Simulation summary

formula; space group; case; theory; calculated widest gap near the Fermi level [eV]; calculated gap between filled and empty levels [eV]; experiment
Ge1 Ru1 S1; No. 31; -; HSE06@PBE; 1.292; 1.292; -
YOCl (yttrium oxide chloride); No. 129; Se substitutional on Cl, -1.5% (001) epitaxial strain, dopant fraction 1/8; revTPSS; 3.754; 0.233; -
GaAlO3; R3c; -; DFT-LDA; 3.849; 3.849; GaAlO3 (alloy, R-3c): band gap = 6.45 eV (film, XPS energy-loss onset)
HfSnO4; P-4m2; -; r2SCANh; 3.309; 3.309; -
Cs2 I2 Ni3 P2; No. 42; -; DFT (PBEsol); 1.236; 1.236; -
CuCrSnS4; Imma; Ga substituting for Sn, 1 in 4; HSE06 hybrid DFT; 1.020; 0.000; undoped CuCrSnS4 (cubic, Fd-3m): band gap = 0.9 eV
Ge2 Sb1 Sc1 Te5; No. 156; neutral Sb monovacancy, simulation box of 36 atoms; r2SCAN+rVV10; 0.609; 0.000; -
HfZrTiSe6; -; neutral Hf vacancy in a sheet, 36-atom cell; revPBE; 0.356; 0.000; -